Calculated properties

* MgGeP2 [P-4m2]: r2SCAN volume 21.9 Å^3/atom
* TaCuRb2S4 [Fddd]: r2SCAN volume 28.6 Å^3/atom; vs measured: volume 28.19 Å³/atom (diffraction)
* CaSr3 [Pm-3m]: PBEsol volume 48.9 Å^3/atom
* Ir2WLi [R3m]: r2SCAN volume 14.5 Å^3/atom
* BSb [P6_3mc]: HSE06 volume 17.8 Å^3/atom
* RbAg(IO3)4 [C2]: r2SCAN volume 16.6 Å^3/atom
* AlCsF4 [I4_1/a]: r2SCAN volume 19.8 Å^3/atom; vs measured: AlCsF4 (P-62m): volume 16.12 Å³/atom (diffraction)
* Sn3AgP4 [Pm-3m]: PBEsol volume 19.8 Å^3/atom